Computed values

Crystal  Symmetry  System  Theory  Remark  Computed E_gap [eV]  measured
monoclinic ordered InSe0.75S0.25  Pm  isolated sheet, 2-layer-thick film  r2SCAN+D3(BJ)  -  1.57  -
zinc-blende GaAs  F-43m  (110) surface, 10.1 Å film  PW91  -  0.84  bulk GaAs (cubic, F-43m): band gap = 1.42 eV (direct)
monoclinic ordered BiSbS0.5Te0.5Se2  Pm  isolated sheet, 2-layer-thick film  HSE06@PBE  -  0.63  -
tetragonal VTaAl2O8  I-4  -  PBEsol+U  -  2.20  -
trigonal HfLi2F6  P-31m  (11-20) facet, 10.1 Å slab  HSE06@PBE  -  7.04  -
tetragonal SnHfS4  I-4m2  -  PBEsol  -  0.69  -
rhombohedral ordered PbTe0.5S0.5  R-3m  (11-20) facet, 4.4 Å slab  r2SCAN  -  1.76  -
trigonal ordered ZnSe0.5Te0.5  P3m1  -  PBE  -  0.44  ZnSe0.5Te0.5 (alloy, F-43m): band gap = 2.3 eV
monoclinic ordered Sn2.5Ge0.5N4  Pm  -  PBEsol  -  0.27  -
ThGe2  -  (001) film, about 10 Å thick  HSEsol  -  0.00  -
rhombohedral ordered In0.5AlGa0.5O3  R3  -  GW (G₀W₀@PBE)  -  5.16  -
trigonal Mg2YbSb2  P-3m1  -  HSE03  4f levels left out  1.01  -
orthorhombic ZrFeBiPbO6  Imm2  -  HSEsol  -  2.40  -
orthorhombic Cr2WSi6  C222  -  PBEsol  -  0.15  -
orthorhombic Ag2Pd  Immm  (001) facet, 8.6 Å slab  PBEsol  -  0.00  -
tetragonal ZnSrNF  P4/nmm  (100) facet, 3.7 Å slab  r2SCAN  -  1.17  -
tetragonal Pb3MgO4  I4mm  -  HSE06@PBE  -  3.03  -
skippenite (Bi2Se2Te)  R-3m  -  rev-vdW-DF2  -  0.40  Bi2Se2Te (alloy, R-3m): band gap = 0.25 eV (ARPES at 10-80 K)
trigonal ZnSiP2  P3m1  (11-20) facet, 5.6 Å slab  PBEsol  -  0.00  bulk ZnSiP2 (chalcopyrite, I-42d): band gap = 2.17 eV
orthorhombic In3P2Sb  Imm2  (010) facet, 12.9 Å slab  HSE06  -  1.15  -
trigonal Cd6Te5Se  P31m  (10-10) facet, 20.8 Å slab  PBE  -  0.96  -
orthorhombic Ta2HfGe2Si4  C222  (001) facet, 6.7 Å slab  optB86b-vdW  -  0.00  -
BiIn2SbTe6  Cm  sheet, 1 layer  PBE+D3(BJ)  doubtful: the gap is so narrow that the bands may be crossed or inverted  0.09  -
hexagonal AgCo  P-6m2  (11-20) facet, 8.0 Å slab  r2SCAN  -  0.00  -